Compound; Symmetry; Case; Theory; Result; experiment
Pt3In7; Im-3m; neutral Pt-on-In antisite (7-fold site), 40-atom cell; MS2; density of states within about 0.4 eV of the Fermi level 0.333 states/eV per atom; -
rhombohedral PbAl2SnO6; R3; neutral missing aluminum atom (site 2 of 2), 40-atom cell, from the pure elements; GGA-PBEsol; formation energy 7.48 eV; -
M'-YTaO4; P2/c; -; HSE06@PBE; theoretical band gap 5.94 eV; optical gap = 5.1 eV (at an unstated temperature, from absorption and luminescence, on a powder)
monoclinic Ga3AlP3As; Cm; (010) facet, 3.9 Å film; HSE06@PBE; electron affinity 3.44 eV; -